Computed values

| Formula | Space group | System | Theory | Volume [Å³ per atom] | lab value |
|---|---|---|---|---|---|
| γ-BrCu | - | - | MACE-MPA-0 (machine-learned potential) | 23.7 | volume = 23.09 Å³/atom (diffraction) |
| Hf2Si2PI | P4mm | - | PET-OMat-S (machine-learned potential) | 19.5 | - |
| orthorhombic FTa$_{2}$ | Fmmm, No. 69 | - | PBEsol | 15.7 | - |
| Cr3Si-type AsV$_{3}$ | - | +0.5% biaxial strain in the (110) plane | PBEsol | 12.9 | - |
| monoclinic Ni$_{3}$Sn$_{4}$ | C2/m, No. 12 | -2% biaxial strain in the (100) plane | LDA | 16.8 | unstrained Ni3Sn4 (C2/m): volume = 17.86 Å³/atom (diffraction) |
| cubic O$_{3}$SrTi | Pm$\bar{3}$m, No. 221 | - | r²SCAN | 12.0 | volume = 11.91 Å³/atom (diffraction) |
| GaB3N4 | C2/m | - | rev-vdW-DF2 | 10.0 | - |
| trigonal MgO$_{2}$Zn | P3m1, No. 156 | at 10 GPa | PBE+D3 | 11.4 | - |
| TaPbSe2 | P-6m2 | -1% uniaxial strain along [11-20] | SevenNet-l3i5 (machine-learned potential) | 24.7 | unstrained TaPbSe2 (P-6m2): volume = 23.96 Å³/atom (diffraction) |
| orthorhombic F$_{7}$KVZn | Cmcm, No. 63 | - | PBE+U | 13.5 | - |
| monoclinic FeO | C2/m, No. 12 | - | PET-OMat-S (machine-learned potential) | 11.7 | FeO (R-3m): volume = 10.04 Å³/atom (12 K, diffraction) |
| WC3O8 | C2 | at 4 GPa | MACE-MPA-0 (machine-learned potential) | 9.4 | - |
| monoclinic As$_{3}$Ga$_{5}$InSb$_{3}$ | Cm, No. 8 | - | PBEsol | 26.5 | - |
| orthorhombic N$_{2}$SnZn | Ima2, No. 46 | - | PBEsol | 13.7 | - |
| MnFePtNi | Pmmm | +3% uniaxial strain along [100] | PET-OMat-S (machine-learned potential) | 12.9 | - |
| rhombohedral Cl$_{6}$LiNb | R$\bar{3}$, No. 148 | - | PBEsol | 22.9 | - |
| orthorhombic HfSe$_{8}$Ti$_{2}$V | Pmmm, No. 47 | - | PBE | 23.6 | - |
| orthorhombic AgCoF$_{6}$V | Cmm2, No. 35 | - | PBE+U | 13.8 | - |
| trigonal C$_{3}$Si$_{2}$Sn | P3m1, No. 156 | - | PW91 | 12.6 | - |
| monoclinic Mo$_{4}$Se$_{3}$Te$_{5}$ | Pm, No. 6 | - | rVV10 | 24.8 | - |
| Na3VAs2Cl2 | Fmm2 | at 0.5 GPa | vdW-DF-cx | 23.9 | - |
| InGa2AlAs4 | P-4m2 | -1.2% uniaxial strain along [100] | GFN1-xTB (tight binding) | 23.8 | - |
| monoclinic MoNbS$_{6}$W | Cm, No. 8 | +1.5% biaxial strain in the (010) plane | PBE+D3(BJ) | 18.0 | - |
| rhombohedral Nb$_{3}$W | R$\bar{3}$m, No. 166 | - | PBEsol | 16.9 | - |
| hexagonal AlB$_{2}$ | P6/mmm, No. 191 | -3% biaxial strain in the (0001) plane | r²SCAN | 8.0 | - |
| ZnGeN2 | R-3m | - | PBE+D3 | 9.7 | ZnGeN2 (Pna21): volume = 11.40 Å³/atom (diffraction) |
| Janus SSeSn | - | -0.5% biaxial strain in the (0001) plane | PBEsol+D3(BJ) | 22.3 | - |
| PtNiGe2 | Pmc21 | -1% uniaxial strain along [001] | PBE | 15.3 | - |
| In2GaAlSb4 | R3m | -1.5% uniaxial strain along [11-20] | PBE | 33.0 | - |
| orthorhombic Al$_{7}$P$_{3}$Sb$_{4}$ | Imm2, No. 44 | - | PBE | 25.9 | - |
| MgInAlO4 | R3m | - | SevenNet-l3i5 (machine-learned potential) | 11.5 | - |
| monoclinic CN$_{5}$Nb$_{2}$Zr$_{4}$ | Pm, No. 6 | - | SevenNet-l3i5 (machine-learned potential) | 12.0 | - |